La4FeSb2Se10 (Pbcm): theory against experiment

Volume. Calculations give 25.52 Å³/atom with HSE06 hybrid DFT, 24.17 Å³/atom with DFT (PBEsol), 25.73 Å³/atom with r2SCAN meta-GGA, 25.91 Å³/atom with PBE+U, 26.32 Å³/atom with revPBE, 27.86 Å³/atom with BLYP, 23.51 Å³/atom with DFT-LDA, 24.62 Å³/atom with HSEsol, 25.24 Å³/atom with r2SCAN+rVV10, 25.61 Å³/atom with DFT (PBE), 25.35 Å³/atom with r2SCAN+D4, 26.62 Å³/atom with RPBE, 27.36 Å³/atom with B3LYP and 25.55 Å³/atom with PBE0. Measurements give 25.19 Å³/atom (293 K, diffraction).